How well do first-principles methods describe CsCr(SO4)2 (P-3)?

Net moment: calculated: OFR2 0.25 μB/atom; DD-r2SCANH 0.25 μB/atom; DFT-PBEsol 0.25 μB/atom; PBEsol+U 0.25 μB/atom; PBEsol+U+SOC 0.25 μB/atom; DFT-r2SCAN 0.25 μB/atom; WC 0.25 μB/atom; r2SCAN+U 0.25 μB/atom; DFT-HSE06 0.25 μB/atom | experiment: 0.25 μB (saturation moment per atom, powder, 1.8 K, magnetisation against field)